crystal & symmetry & functional & result & observed \\
\hline
ordered Ga$_{0.25}$Al$_{0.75}$N & No. 8 & r²SCAN & calculated energy gap 4.1 eV & Ga0.25Al0.75N (alloy, wurtzite, P63mc): band gap 5.25 eV (film, 300 K, deep-UV photoluminescence) \\
LiK$_2$Te & No. 160 & r²SCAN+rVV10 & crystallographic density D$_x$ 2.05 g/cm³; E$_{hull}$ (compound itself excluded from the hull) 81 meV per atom; cohesive energy 2.36 eV/atom; density of states at the Fermi energy 0.26 per eV per atom & - \\
Pt$_2$NiCr & No. 123 & r²SCAN & shear modulus 113 GPa; elastic modulus 289 GPa & - \\
In$_2$HgSiSe$_4$S$_2$ & No. 81 & r²SCAN+rVV10 & formation energy per atom -0.5 eV/atom & - \\